{"formula": "CdIn₂GeO₆", "sg": "P6̄m2, no. 187", "case": "at 5 GPa", "xc": "DFT-PBE", "theoretical E_gap [eV]": 0.00}
{"formula": "FeBi", "sg": "Cmcm, no. 63", "xc": "r2SCAN+rVV10", "remark": "not the ground state", "density of electronic states g(E) within roughly 0.4 eV on either side of the Fermi level [states/eV per atom]": 0.842, "max. atomic spin moment ms [μB]": 2.829}
{"formula": "Co₂Ag₂Al₃", "sg": "Cm, no. 8", "case": "+1% uniaxial strain along [001]", "xc": "PET-OMat-S (machine-learned potential)", "strain energy [meV/atom]": 0.434, "axial stress under uniaxial loading (tensile positive) [GPa]": 0.919}
{"formula": "VSe₂", "sg": "P3̄m1, no. 164", "xc": "DFT-r2SCAN", "remark": "not the ground state", "spin polarization near EF [%]": 40.12, "max. atomic spin moment ms [μB]": 1.143}
{"formula": "Sc₂Ru₃Ni₃C₂", "sg": "P4̄m2, no. 115", "case": "+1% biaxial strain in the (001) plane", "xc": "DFT-r2SCAN", "atomic volume [Å³ per atom]": 12.5}
{"formula": "NaNbO₃", "sg": "R3m, no. 160", "case": "+1.5% biaxial strain in the (0001) plane, other dimensions held", "xc": "DFT-HSE06", "theoretical lowest direct bandgap [eV]": 4.971, "experiment": "unstrained NaNbO3 (Pbcm): smallest direct gap 4.45 eV (295 K, spectroscopic ellipsometry)"}
{"formula": "CoPt2Ni", "sg": "P3m1", "xc": "WC", "density of electronic states g(E) within roughly 0.2 eV on either side of the Fermi level [states/eV per atom]": 1.158, "mean Fermi velocity ⟨vF⟩ [10⁵ m/s]": 3.208, "spin polarization near EF [%]": -64.91, "max. atomic spin moment ms [μB]": 1.964}
{"formula": "Ti₃Co₃Ge₂Si", "sg": "P6̄, no. 174", "case": "-1% biaxial strain in the (0001) plane", "xc": "DFT-PBE", "atomic volume [Å³ per atom]": 13.4}
{"formula": "Tl₆VO₅", "sg": "I4mm, no. 107", "xc": "PBE+U", "atomic volume [Å³ per atom]": 27.4}
{"formula": "Sb2S3", "case": "sheet", "xc": "DFT-PBEsol", "average two-dimensional elastic modulus E2D [N/m]": 73.90}
{"formula": "Hf3TiAl2C2", "sg": "P-3m1", "xc": "PET-OMAD-S (machine-learned potential)", "atomic volume [Å³ per atom]": 15.6}
{"formula": "Ta₃NbO₁₀", "sg": "Pm, no. 6", "case": "-1.6% biaxial strain in the (001) plane", "xc": "PET-MAD-S 1.6 (machine-learned potential)", "atomic volume [Å³ per atom]": 13.6}